Calculated properties

ZnAlON in R3m, temperature: 300, grain: 20 / Boltzmann equation in the hybrid HSE06 / average κ_L at 300 K (HSE06, BTE): 51.50 W/mK / LTC in the most thermally resistive direction at 300 K from the phonon Boltzmann equation at the HSE06 level: 42.88 W/mK / anisotropy factor κ_lat(max)/κ_lat(min) at T = 300 K from the BTE with the HSE06 hybrid functional: 1.30 / mean frequency-normalised phonon linewidth at 300 K from HSE06 Boltzmann transport: 0.56 % / off-diagonal fraction κ_OD/κ_L at 300 K from phonon Boltzmann transport at the HSE06 level: 0.42 % / average lattice thermal conductivity at 300 K for a grain size of 20 nm (HSE06): 13.3 W/mK
alpha-BiB3O6 in C2, temperature: 300 / Boltzmann equation in the hybrid HSE06 / average κ_L at 300 K (HSE06, BTE): 4.09 W/mK / LTC in the most thermally resistive direction at 300 K from the phonon Boltzmann equation at the HSE06 level: 1.55 W/mK / anisotropy factor κ_lat(max)/κ_lat(min) at T = 300 K from the BTE with the HSE06 hybrid functional: 4.74 / mean frequency-normalised phonon linewidth at 300 K from HSE06 Boltzmann transport: 5.27 % / off-diagonal fraction κ_OD/κ_L at 300 K from phonon Boltzmann transport at the HSE06 level: 6.93 %
ScTa3S6 in #155, temperature: 300 / Boltzmann equation in the hybrid HSE06 / average κ_L at 300 K (HSE06, BTE): 29.03 W/mK / LTC in the most thermally resistive direction at 300 K from the phonon Boltzmann equation at the HSE06 level: 12.18 W/mK / anisotropy factor κ_lat(max)/κ_lat(min) at T = 300 K from the BTE with the HSE06 hybrid functional: 3.07 / mean frequency-normalised phonon linewidth at 300 K from HSE06 Boltzmann transport: 0.38 % / off-diagonal fraction κ_OD/κ_L at 300 K from phonon Boltzmann transport at the HSE06 level: 0.33 %
ordered Mg0.5Zn0.5S in #122, temperature: 300 / Boltzmann equation in the hybrid HSE06 / average κ_L at 300 K (HSE06, BTE): 14.73 W/mK / smallest principal value of the lattice thermal conductivity tensor at 300 K (HSE06): 14.3 W/mK / anisotropy factor κ_lat(max)/κ_lat(min) at T = 300 K from the BTE with the HSE06 hybrid functional: 1.08 / mean frequency-normalised phonon linewidth at 300 K from HSE06 Boltzmann transport: 0.98 % / off-diagonal fraction κ_OD/κ_L at 300 K from phonon Boltzmann transport at the HSE06 level: 1.35 %
Sr3Cr2O5 in Immm, temperature: 300 / Boltzmann equation in the hybrid HSE06 (remark: without scattering by spins) / average κ_L at 300 K (HSE06, BTE): 7.06 W/mK / smallest principal value of the lattice thermal conductivity tensor at 300 K (HSE06): 5.99 W/mK / maximum-to-minimum directional phonon thermal conductivity ratio at 300 K from HSE06: 1.5
MgAgSb in I-4c2, temperature: 300 / Boltzmann equation in the hybrid HSE06 (remark: k-mesh untested) / average κ_L at 300 K (HSE06, BTE): 0.53 W/mK / LTC in the most thermally resistive direction at 300 K from the phonon Boltzmann equation at the HSE06 level: 0.53 W/mK / anisotropy factor κ_lat(max)/κ_lat(min) at T = 300 K from the BTE with the HSE06 hybrid functional: 1.01 [observed: thermal conductivity 0.85 W/(m K) (300 K, less the electrons' part, fit to measured lattice thermal conductivity)]
calcite-type GaBO3, temperature: 300 / Boltzmann equation in the hybrid HSE06 / average κ_L at 300 K (HSE06, BTE): 15.64 W/mK / LTC in the most thermally resistive direction at 300 K from the phonon Boltzmann equation at the HSE06 level: 15.52 W/mK / anisotropy factor κ_lat(max)/κ_lat(min) at T = 300 K from the BTE with the HSE06 hybrid functional: 1.02 / mean frequency-normalised phonon linewidth at 300 K from HSE06 Boltzmann transport: 1.16 % / off-diagonal fraction κ_OD/κ_L at 300 K from phonon Boltzmann transport at the HSE06 level: 2.57 %
kyanite (Al2SiO5), temperature: 300 / Boltzmann equation in the hybrid HSE06 / average κ_L at 300 K (HSE06, BTE): 22.07 W/mK / smallest principal value of the lattice thermal conductivity tensor at 300 K (HSE06): 20.1 W/mK / anisotropy factor κ_lat(max)/κ_lat(min) at T = 300 K from the BTE with the HSE06 hybrid functional: 1.26 / mean frequency-normalised phonon linewidth at 300 K from HSE06 Boltzmann transport: 0.80 % / off-diagonal fraction κ_OD/κ_L at 300 K from phonon Boltzmann transport at the HSE06 level: 3.92 % [observed: thermal conductivity 14.18 W/(m K) (kyanite, 295 K)]
cubic BaSnO3 in #221, temperature: 300, grain: 20 / Boltzmann equation in the hybrid HSE06 / average κ_L at 300 K (HSE06, BTE): 8.19 W/mK / LTC in the most thermally resistive direction at 300 K from the phonon Boltzmann equation at the HSE06 level: 8.19 W/mK / anisotropy factor κ_lat(max)/κ_lat(min) at T = 300 K from the BTE with the HSE06 hybrid functional: 1.00 / mean frequency-normalised phonon linewidth at 300 K from HSE06 Boltzmann transport: 2.39 % / off-diagonal fraction κ_OD/κ_L at 300 K from phonon Boltzmann transport at the HSE06 level: 3.64 % / average lattice thermal conductivity at 300 K for a grain size of 20 nm (HSE06): 4.4 W/mK [observed: thermal conductivity 9.7 W/(m K) (cubic, ceramic, 298 K)]
NaGaGeAs2 in #160, temperature: 300 / Boltzmann equation in the hybrid HSE06 / average κ_L at 300 K (HSE06, BTE): 4.40 W/mK / LTC in the most thermally resistive direction at 300 K from the phonon Boltzmann equation at the HSE06 level: 1.36 W/mK / anisotropy factor κ_lat(max)/κ_lat(min) at T = 300 K from the BTE with the HSE06 hybrid functional: 4.35 / mean frequency-normalised phonon linewidth at 300 K from HSE06 Boltzmann transport: 1.78 % / off-diagonal fraction κ_OD/κ_L at 300 K from phonon Boltzmann transport at the HSE06 level: 2.03 %
KGa4AlSnP6 in P3m1, temperature: 300 / Boltzmann equation in the hybrid HSE06 / average κ_L at 300 K (HSE06, BTE): 12.92 W/mK / smallest principal value of the lattice thermal conductivity tensor at 300 K (HSE06): 2.28 W/mK / maximum-to-minimum directional phonon thermal conductivity ratio at 300 K from HSE06: 8 / mode-averaged phonon linewidth normalized by frequency at 300 K with the HSE06 hybrid functional: 0.6 % / off-diagonal fraction κ_OD/κ_L at 300 K from phonon Boltzmann transport at the HSE06 level: 0.56 %
InGa4N5 in I-4, temperature: 300 / Boltzmann equation in the hybrid HSE06 / average κ_L at 300 K (HSE06, BTE): 84.10 W/mK / LTC in the most thermally resistive direction at 300 K from the phonon Boltzmann equation at the HSE06 level: 83.08 W/mK / anisotropy factor κ_lat(max)/κ_lat(min) at T = 300 K from the BTE with the HSE06 hybrid functional: 1.02 / mean frequency-normalised phonon linewidth at 300 K from HSE06 Boltzmann transport: 0.21 % / off-diagonal fraction κ_OD/κ_L at 300 K from phonon Boltzmann transport at the HSE06 level: 0.13 % [observed: InGa4N5 (alloy, P63mc): thermal conductivity 4.7 W/(m K) (film, doped, 125 nm, along c, 295 K, time-domain thermoreflectance)]